1. TaCd<sub>8</sub>Zn<sub>7</sub>Si<sub>16</sub>P<sub>32</sub> (I-4, no. 82): r2SCAN meta-GGA cohesive energy 3.57 eV/atom
2. (013)-oriented Y<sub>2</sub>WO<sub>6</sub> surface (P2/c, no. 13): r2SCAN meta-GGA ionization energy 6.60 eV
3. CaV2O6 (C2/m): r2SCAN meta-GGA formation energy -2.83 eV/atom; vs experiment: formation enthalpy -2329 kJ/mol (298 K, Kubaschewski's thermochemical tables)
4. Sr<sub>2</sub>MnGaO<sub>5</sub> (Ima2, no. 46): r2SCAN meta-GGA largest atomic moment 3.14 μB, magnetisation 0.00 T, lead of parallel spins over the best other order -54 meV per magnetic atom; vs experiment: ordered moment 3.16 μB (for Mn, neutron powder diffraction)
5. Y15Au16Sb (Fm-3m): r2SCAN meta-GGA formation energy -0.90 eV/atom
6. Hf<sub>4</sub>Al<sub>3</sub>C<sub>6</sub> (P6<sub>3</sub>/mmc, no. 194), point defect V<sub>C</sub> (q = 0), C-rich growth conditions: r2SCAN meta-GGA formation energy 1.97 eV
7. gamma-Ni<sub>2</sub>Zn<sub>11</sub>: r2SCAN meta-GGA volume 13.2 Å³/atom; vs experiment: volume 13.65 Å³/atom (diffraction)
8. MnPd3Cu4 (Immm): r2SCAN meta-GGA largest atomic moment 4.12 μB, magnetisation 0.00 T, size of the spin polarisation at Fermi level 0.00 %, lead of parallel spins over the best other order -17 meV per magnetic atom
9. (0001)-oriented CaNbB<sub>4</sub> surface (P6/mmm, no. 191): r2SCAN meta-GGA work function 3.29 eV
10. (11-21)-oriented NaBaYF<sub>6</sub> surface (P3, no. 143): r2SCAN meta-GGA surface energy 0.53 J/m2
11. (100)-oriented Na<sub>23</sub>Ba<sub>6</sub>Ag surface (Fm-3m, no. 225): r2SCAN meta-GGA work function 2.61 eV
12. (011)-oriented TmLuOs surface (Pnma, no. 62): r2SCAN meta-GGA surface energy 1.35 J/m2